- zinc-blende BP (F4̄3m, No. 216), +2% uniaxial strain along [110], other dimensions held: r²SCAN mean nearest-neighbour (NN) spacing 1.968 angstrom, shortest center-to-vertex distance in the B coordination polyhedron 1.968 angstrom, largest B–ligand distance in the first coordination shell 1.987 angstrom
- In₂Co₃B₂ (Cmmm, No. 65): r²SCAN DOS within ~0.2 eV of E_F 0.303 states/eV per atom, electron spin polarization in an energy window around E_F -15.50 %, maximum site-projected spin moment 1.205 μ_B
- PbCs₂Cl₂At₂ (I4/mmm, No. 139): B3LYP calculated band-gap energy 3.5 eV
- BaLi₂GeSe₂S₂ (Fmm2, No. 42): DSH calculated band-gap energy 3.7 eV
- MgGeSb2O8 (C2/m): r2SCAN+D3(BJ)-ATM (remark: doubtful) direction-averaged hole mass m_h (harmonic mean) 1.400 m₀
- AlAu₂Mg (Cm, No. 8): PBEsol softest optical mode frequency at q = 0 (negative if unstable) 71.45 1/cm, total EPC strength λ 0.358, electron mean free path λ (300 K) 13.83 nm
- Sr₂SH₂ (I4/mmm, No. 139): HSE06 calculated direct band gap 3.674 eV
- Li₂Pt₃ (P3̄m1, No. 164): PBEsol ΔH_f -0.4 eV per atom
- GaInZn₄Sr₂Ge₂ (Amm2, No. 38): HSE06 calculated band-gap energy 0.0 eV
- MnO₂ (Pnnm, No. 58), at 4.5 GPa: BLYP+SOC maximum site-projected spin moment 2.635 μ_B, maximum absolute local orbital moment 0.017 μ_B; vs observed: MnO2 (rutile, P42/mnm) at ambient pressure: ordered moment = 2.34 μB (for Mn, neutron scattering)
- Al₂W (Cmcm, No. 63), at 3 GPa: HSE06 V/N 15 Å3/atom
- GeBiTe₃ (R3̄, No. 148), +3% uniaxial strain along [1-100]: PET-OMat-S+D3(BJ) (machine-learned potential) softest optical mode frequency at q = 0 (negative if unstable) 27.66 1/cm